First-principles data

With PBEsol, we obtain for InGa2PBi2 [I-4m2] (biaxial ε_∥ = -3%, (001) plane) an E_strain of 11.52 meV per atom and an average of the two in-plane principal stresses (tension taken as positive) of -1.978 GPa.

Calculations on Zr2ScKO6 [Amm2] with PBE yield a calculated direct band gap of 3.738 eV.

With PBE+D3(BJ), we obtain for ordered HfSe1.25Te0.75 [Cm] (ordered Cm structure with 46% unlike-atom pairs) a N(E) within ~0.4 eV of E_F of 0.184 states/eV per atom and an E − E(Cm order, 33% unlike pairs) of 1.366 meV per atom.

Calculations on SnZrTe [P4/nmm] (lattice fixed to that of ZrGeTe) with LDA (remark: without LO-TO splitting) yield a highest optical phonon frequency at Γ of 253 1/cm.

With r²SCAN, we obtain for ZnCdIn4Se8 [C2] an average volume per atom of 28.4 Å³ per atom.

Calculations on Ni3PdSi4 [Pm] (uniaxial strain ε = +2.4% along [001]) with PBE yield a N(E) within ~0.2 eV of E_F of 0.290 states/eV per atom.

When FeNi3 (Pm-3m) is measured, the C11 is 246 GPa (298 K), the C12 is 148 GPa (298 K) and the C44 is 123 GPa (rectangular parallelepiped resonance). With MACE-MPA-0 (machine-learned potential), we obtain for awaruite (FeNi3) a Voigt–Reuss–Hill shear modulus of 103.2 GPa, an aggregate Young's modulus Y (VRH) of 266.4 GPa, a c11 of 307.8 GPa, a c12 of 164.3 GPa and a c44 of 131.7 GPa.

With r²SCAN, we obtain for Mg2CdZn3O6 [Cm] (-1.5% uniaxial strain along [001]) (remark: without LO-TO splitting) a highest optical phonon frequency at Γ of 593 1/cm.

Calculations on InGa7P8 [P3m1] (+3% biaxial strain in the (0001) plane) with PET-OMat-S (machine-learned potential) yield an E_strain of 19.32 meV per atom and an average of the two in-plane principal stresses (tension taken as positive) of 4.498 GPa.

With r2SCAN+rVV10, we obtain for Ta2LiCsO6 [Pmm2] a hole effective mass m_h* harmonically averaged over directions of 1.431 mₑ.

With r2SCAN+SOC, we obtain for a 2D sheet of TiS2 (titanium disulfide) (lattice fixed to that of TiSe2) an ionization potential of 6.45 eV.

Measurements on unstrained AlTaO4 (Pbcn) find a volume of 10.06 Å³/atom (diffraction). With PBEsol, we obtain for alumotantite (aluminum tantalate) (uniaxial strain ε = +1% along [010]) an average volume per atom of 10.1 Å³ per atom.

Calculations on In2Pt8Sb [P4/mmm] with PBE yield a calculated density of 16.54 g cm⁻³, an average nearest-neighbour interatomic distance of 2.790 Å, a lattice constant a of 4.049 Å, a c-axis lattice parameter of 11.71 Å and a mean bond length between the Sb site and its 8 nearest neighbours of 2.706 Å.

With SevenNet-l3i5 (machine-learned potential), we obtain for InCuPd [P3m1] a c11 of 150.1 GPa, a c12 of 108.1 GPa, a c13 of 96.10 GPa, a c33 of 154.4 GPa and a c44 of -0.66 GPa.

Calculations on SbAsP2 [P1] (+6.75% shear, axes [010] and [100]) with LDA (remark: without LO-TO splitting) yield a highest optical phonon frequency at Γ of 327 1/cm.

With rSCAN, we obtain for VLuS4 [I41/amd] an electron effective mass of 0.60 mₑ.

With revTPSS, we obtain for ordered InP0.5As0.5 [P3m1] an average volume per atom of 27.2 Å³ per atom.

Calculations on GeSi8C3 [Cm] (uniaxial strain ε = +1% along [001]) with GFN1-xTB (tight binding) yield a N(E) within ~0.4 eV of E_F of 0.164 states/eV per atom, an E_strain of 0.800 meV per atom and a uniaxial normal stress (compression negative) of 1.491 GPa.

With PET-OMAD-S (machine-learned potential), we obtain for rock-salt rubidium hydride [Fm-3m] a Voigt–Reuss–Hill shear modulus of 9.05 GPa, an aggregate Young's modulus Y (VRH) of 22.69 GPa, a c11 of 30.86 GPa, a c12 of 7.51 GPa, a c44 of 7.63 GPa and a Poisson's ratio (Hill) of 0.253.

With optB86b-vdW, we obtain for 2H-WSe2 [P63/mmc] a lowest zone-center optical phonon frequency (negative if imaginary) of 22.02 1/cm.

Experiment gives unstrained SnO (P4/nmm) a band gap of 0.7 eV. Calculations on romarchite (tin monoxide) (biaxial ε_∥ = +0.8%, (001) plane) with LDA yield a calculated bandgap of 0.00 eV.

Calculations on Sr2NCl (strontium nitride chloride) [R-3m] (biaxial ε_∥ = -4.5%, (0001) plane) with PBEsol yield a lowest zone-center optical phonon frequency (negative if imaginary) of 114.4 1/cm.

Calculations on a 2D sheet of GaSe (gallium selenide) with r²SCAN yield a CBM depth below vacuum of 3.58 eV.

Calculations on Ga2SbCl [P-6m2] with rev-vdW-DF2 yield a N(E) within ~0.2 eV of E_F of 0.252 states/eV per atom.